Calculated properties

- BeZnGeSiAs4 (110) surface (space group I-4), slab: large: the study of adsorption in HSE06 (starting from r2SCAN's structures) ΔE_ads(CO) at the HSE06 level -0.61 eV
- Sr3ONF (space group Imm2): DFT-HSE06 average volume per atom 18 A^3/atom
- ScFeCo (101) surface (space group Imma): DFT-r2SCAN vacuum work function 3.1 eV
- rutile SnO2: DFT-HSE06 average volume per atom 12 A^3/atom; vs observed: volume 11.92 Å³/atom (diffraction)
- La4O4SeS2 (space group Amm2): DFT-r2SCAN average volume per atom 21 A^3/atom
- Ni2In2Ga (space group P-3m1): DFT-PBEsol crystallographic density Dx 8.68 g/cc, formation energy with respect to competing phases 7 meV atom⁻¹, total density of states (TDOS) at EF 0.30 per eV per atom
- La2ZrV2N6 (space group Ccce): DFT-r2SCAN formation energy -1.5 eV per atom
- CsLiPt8Cd2In13 (space group P-4m2): r2SCAN+rVV10 formation energy -0.5 eV per atom
- LuNiSn (100) surface (space group Pnma), NM calculation: DFT-r2SCAN vacuum work function 2.8 eV
- TaNi2Te2 (space group Pnma), (001) surface, no spin: DFT-r2SCAN vacuum work function 4.4 eV
- Mg5TeSe2S2 (space group I-4m2): DFT-HSE06 computed smallest direct gap 2.84 eV, computed energy gap including spin-orbit interaction 2.55 eV
- Li6InN3 (space group Pnma): DFT-r2SCAN bulk modulus B 81 GPa